Calculated properties

At the PET-MAD, harmonic, on a structure that the potential relaxed and DFT didn't level, cubic TlI (remark: without LO-TO splitting) shows a highest Γ-point phonon frequency of 25 cm^-1. Experiment gives it a zone-centre TO phonon of 52 cm⁻¹ (CsCl type).
According to LDA, MnGeO3 in Pbca has a unit-cell edge length a of 5.372 angstrom, a b of 19.020 angstrom and a lattice parameter c of 9.080 angstrom. In experiments on it, a = 5.477, b = 19.267, c = 9.248 Å (diffraction, on the paper's own axes).
At the BLYP level, Heusler LiPd2Ge in Fm-3m, cubic shows a formation enthalpy of -0.5 eV atom⁻¹.
According to LDA, alpha-AgGaO2 in R-3m, rhombohedral has a calculated lowest direct bandgap of 2.06 eV. Experiment gives AgGaO2 (Pna21) a band gap of 2.19 eV (powder).
According to RPBE, rock-salt SrTe in Fm-3m has a compression modulus of 29 GPa. Measurements on it find a bulk modulus of 40 GPa.
According to r2SCAN+rVV10, W10O29 in P2/m, monoclinic has a formation enthalpy of -2.3 eV atom⁻¹. Experimentally, it has a formation enthalpy of -16200 kJ/mol for W20O58 (monoclinic).
At the optB86b-vdW level, B1 MnO (remark: the mean of the levels into which its lower symmetry splits it) shows a zone-center transverse-optic mode frequency ωTO of 165 cm^-1. In the lab, it shows a zone-centre TO phonon of 270 cm⁻¹ (reflectance).
According to vdW-DF3-opt2, Heusler Ru2TiSn in Fm-3m has a volume per atom of 15 Å³/atom.
At the rev-vdW-DF2 level, Nb4AlC3 MAX phase shows a modulus of elasticity in shear (isotropic) of 149 GPa, a tensile modulus (isotropic) of 366 GPa, a Poisson coefficient ν in the isotropic approximation of 0.225, an elastic tensor component C11 of 431 GPa, an elastic tensor component C12 of 127 GPa and an elastic tensor component C13 of 134 GPa. When Nb4AlC3 (P63/mmc) is measured, the shear modulus is 127 GPa, the Young's modulus is 306 GPa and the Poisson's ratio is 0.2 (413 MAX phase).
According to rev-vdW-DF2, CsCl-type FeAl has a volume per atom of 12 Å³/atom. In experiments on FeAl (Pm-3m), the volume is 12.32 Å³/atom (diffraction).
According to optB86b-vdW, YAg2 in I4/mmm, tetragonal has a volume per atom of 21 Å³/atom.
At the HSEsol level, BaH2 in Pnma shows a volume per atom of 18 Å³/atom. When BaH2 (Pnma) is measured, the volume is 18.54 Å³/atom (diffraction).
At the rVV10 level, Li2O in Fm-3m shows an elastic tensor component C33 of 206 GPa, an elastic tensor component C44 of 58.5 GPa and an elastic tensor component C66 of 58.5 GPa. Experiment gives Li2O (Fm-3m) a C44 of 59 GPa (300 K, inelastic neutron scattering).
According to r2SCAN+D4, Ni2SiO4 in Fd-3m has a modulus of elasticity in shear (isotropic) of 110 GPa, a tensile modulus (isotropic) of 286 GPa, a Poisson coefficient ν in the isotropic approximation of 0.299, an elastic tensor component C11 of 391 GPa, an elastic tensor component C12 of 160 GPa and an elastic tensor component C13 of 160 GPa. Measurements on it find a shear modulus of 106 GPa (spinel, single crystal, 298 K), a C11 of 366 GPa (spinel, single crystal, 298 K) and a C12 of 155 GPa (spinel, single crystal, 298 K). Measurements on Ni2SiO4 (olivine, Pnma) find a Poisson's ratio of 0.29 (single crystal, 298 K, Hill average of single-crystal constants, Brillouin scattering).
At the B3LYP level, rock salt CsH in Fm-3m, cubic shows a modulus of elasticity in shear (isotropic) of 6.76 GPa, a tensile modulus (isotropic) of 16.2 GPa, a Poisson coefficient ν in the isotropic approximation of 0.199, an elastic tensor component C11 of 19.4 GPa, an elastic tensor component C12 of 3.8 GPa and an elastic tensor component C13 of 3.8 GPa.
At the BEEF-vdW level, MgCu2-type ZrFe2 shows a Zr spin moment of 0.52 Bohr magnetons and a Fe spin moment of 2.10 Bohr magnetons. Experimentally, it has an ordered moment of -0.32 μB (single crystal, for Zr, 4.2 K, polarized and unpolarized neutron diffraction) and an ordered moment of 2.11 μB (single crystal, for Fe, 4.2 K, polarized and unpolarized neutron diffraction).
According to r2SCAN+D4, MgTe2O5 in Pbcn, orthorhombic has a formation enthalpy of -1.7 eV atom⁻¹.
According to revPBE+D3, γ′-Fe4N has a unit-cell edge length a of 3.756 angstrom. Measurements on Fe4N (Pm-3m) find a = 3.795 Å.
At the PBEsol level, NaCl-type LaP shows a unit-cell edge length a of 5.978 angstrom. Measurements on it find a = 6.025 Å (X-ray diffraction).
At the r2SCAN0 level, alpha-ZrW2O8 shows a volume per atom of 17 Å³/atom. Measurements on it find a volume of 17.44 Å³/atom (diffraction).
At the B3LYP level, HgSb4S8 in C2/c, monoclinic (geometry from r2SCAN plus rVV10 nonlocal correlation) (remark: it relaxed far from the starting structure) shows a calculated band gap Eg of 2.2 eV. In the lab, it shows a band gap of 1.68 eV.
At the LDA level, Ba6BiB3S12 in P21/c, monoclinic shows a calculated band gap Eg of 2.3 eV.
At the vdW-DF-cx level, wurtzite CdS in P63mc, hexagonal shows a formation enthalpy of -0.6 eV atom⁻¹. Measurements on CdS (P63mc) find a formation enthalpy of -161.9 kJ/mol (hexagonal).
According to HSEsol, zinc blende GaSb in F-43m, cubic has a θ_Debye of 278 K. As measured, it has a Debye temperature of 267 K.